| crystal | symmetry | method | volume per atom [Å3/atom] | lab value |
|---|---|---|---|---|
| Al2AsSb | R3m | DFT-PBEsol | 26 | - |
| Ba3Al2Sn2 | Immm | vdW-DF-C09 | 35 | volume = 35.41 Å³/atom (diffraction) |